First-principles data

SnCdSbP [Cc], In(Sn) defect by a hydrogen-like model (on r2SCAN+rVV10's band mass) (remark: a hydrogen-like estimate) => acceptor charge transition level referenced to the VBM 0.02 eV, distance of the deepest charge transition level from the closer band edge 0.02 eV
ZrNi4In intermetallic [F-43m], (1 0 0) slab by r²SCAN (remark: on (100), N next to Zr, H to Ni and Zr) => r2SCAN NH3* dissociation barrier 0.77 eV, TS energy for NH3 bond scission calculated with the r2SCAN meta-GGA -0.459 eV
cubic quadruple perovskite Mn7CaO12 by r²SCAN => volume 10.0 A^3/atom; vs measured: Mn7CaO12 (R-3): volume = 10.01 Å³/atom (293 K, diffraction)
tetragonal dimagnesium titanate by r²SCAN => self-trapping energy E_ST of a hole 0.758 eV, self-trapped hole level depth 2.24 eV
Sr4CoNbO8 [Cmmm] by r²SCAN => crystal density 5.58 g/cc, signed distance to the hull of all other phases (positive above) -28 meV per atom, cohesive energy per atom 5.79 eV/atom
chalcopyrite zinc tin diphosphide, neutral V(Zn) defect by r²SCAN => change in net spin moment caused by a single vacancy 0.00 Bohr magnetons
strontium diarsenate (Sr2As2O7) [C2/m] by r²SCAN => magnetization M 0.00 μB/atom
magnesium zirconium trioxide (MgZrO3) [R3c], Ne(i) defect by r2SCAN, against HSE06's band edges => donor ionization energy 5.48 eV, distance of the deepest charge transition level from the closer band edge 0.98 eV
Ca2Cu3O5 [Cmmm] by r2SCAN+rVV10 => magnetization M 0.00 μB/atom
ErCuAs2 (erbium copper arsenide) [P4/nmm] by r²SCAN => volume 18.2 A^3/atom; vs measured: volume = 18.30 Å³/atom (293 K, diffraction)
dirubidium tetrathiomolybdate (Rb2MoS4) [Pnma] by HSE => calculated band gap E_g 2.36 eV
YFe5B2 (yttrium iron boride) [P4/mmm] by r²SCAN => compression modulus 132 GPa
chalcopyrite magnesium silicon arsenide [I-42d] by HSE => magnetization M 0.00 μB/atom
Mn2Fe7 intermetallic [P-3m1], P(i) defect by r²SCAN => binding energy E_b of one inserted P atom -0.15 eV, effective volume of one added phosphorus atom 12.9 Å³, change in total cell magnetisation on addition of one phosphorus atom -0.35 Bohr magnetons
Zn8Ta15WN32 [Cm], (20-1) surface by r²SCAN => surface energy σ 1.67 J m-2
Sc3MoO6 (scandium molybdenum oxide) [R-3] by r2SCAN+U+rVV10 => crystal density 4.53 g/cc, signed distance to the hull of all other phases (positive above) 20 meV per atom